Computed values

According to PBEsol, monoclinic Si8C7Ge [Pm, #6] (uniaxial strain ε = -1.5% along [010]) has a volume of 11.3 Å³/atom. At the rigid-ion Morse (force field) level, tetragonal germanium dioxide (remark: without LO-TO splitting) shows a top optical phonon of 974 cm-1. Measurements on it find a highest zone-centre phonon of 873 cm⁻¹ (rutile-type, 300 K, micro-Raman spectroscopy). At the PBE level, L12 Pd3Fe [Pm-3m] shows a density of 10.58 g/cm³, a mean distance to the nearest neighbour of 2.751 Å, a lattice constant a of 3.890 Å and a mean distance from the Pd site to its 12 nearest neighbours of 2.751 Å. Experimentally, it has a = 3.854 Å (AuCu3 type, 296 K, partially ordered, 12% Pd on Fe sites, X-ray powder diffraction). According to r²SCAN, rhombohedral TiCrC2 [R-3m, #166] (remark: without LO-TO splitting) has a top optical phonon of 748 cm-1. At the PBEsol level, rhombohedral ordered Hf0.5Zr0.5O2 [R-3m, #166] shows a volume of 10.7 Å³/atom. According to r²SCAN, tetragonal Sr2TiNbO6 [P4/mmm, #123] (external pressure of 9 GPa) has a calculated band gap of 0.00 eV. According to SCAN, monoclinic Ta6C5 [C2/m, #12] (constrained to the W6C5 lattice) has a density of states within about 0.4 eV of the Fermi level of 0.275 states/eV per atom. According to PBEsol, orthorhombic Cd2ZnSeTe2 [Imm2, #44] (ε_biax = +1% in the (100) plane) has a volume of 30.4 Å³/atom.